First-principles data

- Ba2Sr4PbFe4O10Br6 (P-4m2): r2SCAN+U mass density 5.19 g/cc, energy relative to the most stable decomposition products 41 meV/atom
- CrVON (Pmm2): r²SCAN total magnetic moment per atom 0.0 μB/atom
- lithium fluoride (P6$_3$/mmc): r²SCAN bulk modulus B$_0$ 63 GPa; vs experimental value: LiF (NaCl structure, Fm-3m): bulk modulus = 69.58 GPa (298 K, from single-crystal elastic constants)
- 1,1'-biphenyl (P2$_1$/c), (11$\bar{1}$) surface: r2SCAN+rVV10 specific surface energy 0.1 J m⁻²
- ScZr$_5$Be$_2$B$_{10}$ (Amm2): r²SCAN minimum plasma frequency over all directions 3.33 eV, ω$_p$ (maximum over directions) 4.90 eV, plasma frequency along the a axis 3.33 eV, b-axis plasma frequency 4.90 eV, intraband plasma frequency for c-axis polarisation 4.76 eV, rms electron velocity at the Fermi level 6.51 10⁵ m/s
- ZnMnSe2 (I-42d): r²SCAN mass density 4.85 g/cc, energy relative to the most stable decomposition products 8 meV/atom, E$_{coh}$ 3.33 eV per atom; vs experimental value: Zn0.5Mn0.5Se (alloy, wurtzite, P63mc): density = 4.7869 g/cm³ (X-ray density, X-ray diffraction)
- Na$_2$Zn$_2$SiS$_5$ (P2$_1$): r²SCAN mass density 2.79 g/cc, energy relative to the most stable decomposition products 46 meV/atom, E$_{coh}$ 3.52 eV per atom
- β-GaSe (P63/mmc): HSE06+D3 volume per atom 24 Å3/atom; vs experimental value: volume = 24.24 Å³/atom (diffraction)
- Cu$_2$Ga$_4$Te$_7$ (C2): HSE calculated E$_{gap}$ 1.4 eV; vs experimental value: Cu2Ga4Te7 (sphalerite, F-43m): optical gap = 1.04 eV (300 K, absorption)
- HfW$_2$N$_4$ (Pmc2$_1$): r²SCAN total magnetic moment per atom 0.0 μB/atom
- gallium orthoniobate (I4$_1$md): GGA-PBEsol elastic shear modulus 87 GPa, elastic modulus (E) 229 GPa
- CoS (P63mc), temperature: 300: r²SCAN (remark: without scattering by spins) LTC in the direction of easiest heat flow at 300 K from the phonon Boltzmann equation at the r2SCAN level 43.52 W/m-K, average LTC at 300 K excluding isotope scattering, from r2SCAN Boltzmann transport calculations 42.69 W/m-K, phononic thermal conductivity κ$_{ph}$ parallel to the crystallographic a axis at 300 K from the BTE at the r2SCAN level 43.52 W/m-K, component of the lattice thermal conductivity tensor along b at 300 K (DFT-r2SCAN, BTE) 43.52 W/m-K, κ$_{ph}$ ∥ c (300 K, BTE, r2SCAN) 40.33 W/m-K